DFT results

Formula  Space group  Case  Theory  Remark  Result  measured
LuCo3NiB  P6/mmm  -  r²SCAN+rVV10  -  bulk modulus 184 GPa  -
hexagonal Pu-Ga compound Pu2Ga  No. 194  -  r²SCAN  -  net moment 0.00 μB/atom  -
orthorhombic Ir-Sn compound Ir3Sn4(101) surface  No. 62  -  r²SCAN  -  surface energy 0.98 J/m2  -
monoclinic Er-Rh-Ga compound Er2RhGa3(11-2) surface  No. 8  -  r²SCAN+rVV10  -  surface energy 1.48 J/m2  -
orthorhombic BaAg2SnS4 (barium silver tin sulfide)  No. 23  -  the study of doping limits (r²SCAN, against HSE06's band edges)  -  n-type doping limit below the conduction-band bottom 0.70 eV; p-type doping limit above the valence-band top -1.00 eV  -
orthorhombic Cu2GeSeS2  No. 44  neutral copper vacancy  r²SCAN  -  change of the net moment by a vacancy 0.00 μB  -
tetragonal La16Pd15AuSb32 (lanthanum palladium gold antimonide)  No. 121  -  r²SCAN+rVV10  -  shear modulus 30 GPa; Young's modulus 79 GPa  -
rhombohedral Mg2ScSbO6  No. 146  -  the study of doping limits (r²SCAN, against HSE06's band edges)  -  n-type doping limit below the conduction-band bottom 2.11 eV; p-type doping limit above the valence-band top 2.18 eV  -
orthorhombic Sr-Pd-Cd compound SrPdCd4(211) surface  No. 51  -  r²SCAN  -  work function 3.54 eV  -
D03 Fe3Ge  -  -  r²SCAN  -  largest atomic moment 2.71 μB; magnetisation 1.76 T; size of the spin polarisation at Fermi level 47 %; lead of parallel spins over the best other order 96 meV per magnetic atom  saturation moment per atom 1.323 μB (saturation magnetisation); Fe3Ge (Pm-3m): ordered moment 2.2 μB (for Fe, magnetization and Mossbauer spectroscopy)
trigonal Sc-Pd-Sn compound Sc2Pd3Sn(11-20) surface  No. 164  -  r²SCAN  on (11−20), next to Pd and Sc  energy of CH4's fragments side by side in r2SCAN -0.32 eV  -
orthorhombic Nb36CrSi23 (niobium chromium silicide)  No. 25  (011) facet  r²SCAN  -  surface energy 2.20 J/m2  -
Mg2V2O7  C2/c  -  HSE06  -  calculated band gap 4.73 eV  -
tetragonal Cr-Mn-Ga compound Cr3MnGa2  No. 123  -  r²SCAN  -  bulk modulus 85 GPa  -
orthorhombic Th2PdSi3 (thorium palladium silicide)  No. 69  (012) facet  r²SCAN+rVV10  -  surface energy 1.54 J/m2  -
Y2(CN2)3  C2/m  -  r²SCAN  -  bulk modulus 109 GPa  -
orthorhombic perovskite yttrium cobaltite  -  -  r²SCAN  -  density 6.37 g/cm³; energy above competing phases 14 meV/atom  -
orthorhombic YNiSi3 (yttrium nickel silicide)  No. 65  -  r²SCAN with the RPA's correction  -  mean energy of a set of vacancies with the RPA's correction 2.19 eV  -
monoclinic W4B3 (tungsten boride)  No. 12  -  r²SCAN  -  bulk modulus 331 GPa  -
orthorhombic Te2SeO7  No. 31  -  r²SCAN+rVV10  -  flatness of the equilibrium shape 1.52; share of the equilibrium shape on its main form of face 43 %; mean surface energy of the equilibrium shape 0.51 J/m²; formation energy of a 5 nm particle -0.870 eV per atom  -
BaSr2SiO5  I4/mcm  (111) surface  r²SCAN  -  surface energy 1.11 J/m2  -
orthorhombic SrPbTi2O6 (strontium lead titanium oxide)  No. 38  -  an optimally tuned hybrid (PBE-based, with a spin-orbit correction)  -  calculated excess of the least direct gap over the band gap, by the optimally tuned hybrid 0.00 eV  -
monoclinic Sr4GeN4  No. 14  -  r²SCAN  -  density 4.83 g/cm³; energy above competing phases -6 meV/atom; cohesive energy 4.15 eV/atom  -
rhombohedral KLi6TaO6 (potassium lithium tantalum oxide)  No. 166  -  r²SCAN+rVV10  -  bulk modulus 106 GPa  -
monoclinic Rb2Gd2Sb2Se9  No. 12  -  r²SCAN+rVV10  -  energy of formation -1.20 eV/atom  -
bytízite (Cu3SbSe3)  -  -  r²SCANh  -  calculated least direct gap 1.56 eV; calculated band gap with spin-orbit coupling 1.32 eV; density 6.26 g/cm³; energy above competing phases 8 meV/atom  optical gap 0.95 eV (roughly, from a Tauc plot for an indirect gap, at room temperature, by optical absorption, on a powder)
orthorhombic silver metagermanate (Ag2GeO3)  No. 19  -  r²SCAN  -  bulk modulus 89 GPa  -
Mn13Si2  P-1  -  r²SCAN  the magnetic order is undecided  net moment 0.00 μB/atom  -
β-barium orthotitanate  -  -  r²SCAN  -  energy of formation -3.30 eV/atom  formation enthalpy -2243 kJ/mol
wurtzite cobalt(II) oxide  -  -  r²SCAN+U  -  gain of a spin spiral over the lowest collinear order 0.7 meV per magnetic atom; twist of the spin spiral 422 ° per nm; period of the spin spiral 9 Å; angle from collinear of the spiral's nearest spins that turn 68 °  -
Gd2Ni3  Cmce  -  r²SCAN, with faces that a learned potential relaxed and DFT didn't  -  formation energy of a 5 nm particle, from slabs that a learned potential relaxed and DFT didn't -0.108 eV per atom  -
monoclinic GaAl2Sb3 (gallium aluminum antimonide)  No. 9  -  DD-r²SCANH with spin-orbit coupling  -  excess of the least direct gap over the band gap by DD-r2SCANH 0.02 eV  -